{"compound": "RbAc2AsS2", "space_group": "P-3m1", "method": "HSE06", "calculated smallest direct band-gap energy E_g,dir [eV]": 2.10}
{"compound": "Er-Cu-In compound ErCu2In", "space_group": "Fm-3m", "method": "r²SCAN", "atomic volume [Å³ per atom]": 17.4, "measured": "volume 17.58 Å³/atom (diffraction)"}
{"compound": "CaMn2F6", "space_group": "C2/c", "method": "r²SCAN", "formation energy from the elements [eV atom⁻¹]": -3.31}
{"compound": "rubidium sodium oxide RbNaO", "space_group": "P4/nmm", "method": "HSE06", "formation energy from the elements [eV atom⁻¹]": -1.02}
{"compound": "Mg2Al2Si2O9", "space_group": "P-3c1", "method": "r²SCAN", "atomic volume [Å³ per atom]": 8.5}
{"compound": "nickel titanium fluoride NiTiF6", "space_group": "R-3", "method": "r²SCAN+rVV10", "largest local moment [Bohr magnetons]": 1.72, "saturation magnetization [T]": 0.00, "energetic preference for ferromagnetism over the lowest-lying alternative ordering [meV per magnetic atom]": -3}
{"compound": "titanium niobium boride TiNb2B4", "space_group": "Immm", "method": "PBE", "atomic volume [Å³ per atom]": 10.2}
{"compound": "cerium yttrium oxide Ce3Y4O12", "space_group": "R3", "method": "derived from the RPA on formation and cohesion (on PBEsol's orbitals)", "RPA formation energy per O atom [eV]": -5.90}
{"compound": "Mo-Ni-Ir compound Mo2Ni3Ir3", "space_group": "P-6m2", "method": "r²SCAN", "largest local moment [Bohr magnetons]": 0.11, "saturation magnetization [T]": 0.04, "unsigned degree of spin polarisation at E_F [%]": 22, "energetic preference for ferromagnetism over the lowest-lying alternative ordering [meV per magnetic atom]": 1}
{"compound": "Sb2(NH3)NH2Cl11", "space_group": "P1", "method": "r²SCAN+D3", "ρ_calc [g cm⁻³]": 2.60}
{"compound": "ZnWO4", "space_group": "P2/c", "method": "HSE06", "calculated VBM–CBM gap [eV]": 4.40}
{"compound": "CuAu-ordered copper aluminum selenide", "method": "HSE06", "calculated VBM–CBM gap [eV]": 1.90, "measured": "CuAlSe2 (I-42d): band gap 2.7 eV"}
{"compound": "lithium titanium sulfide Li4TiS4", "space_group": "I-42m", "method": "GLLB-SC", "calculated E_g,dir − E_g (GLLB-SC) [eV]": 0.36}
{"compound": "lanthanum metaborate", "space_group": "P2_1", "method": "HSE06", "net magnetization [μ_B/atom]": 0.00}
{"compound": "Zr3N3SCl", "space_group": "R-3m", "method": "r²SCAN+rVV10", "ρ_calc [g cm⁻³]": 5.12, "formation energy ΔE_cp relative to the most competing phases [meV/atom]": 7, "cohesive energy of the solid [eV atom⁻¹]": 6.68}
{"compound": "Cu2GaBS4", "space_group": "Pmn2_1", "method": "r²SCAN", "net magnetization [μ_B/atom]": 0.00}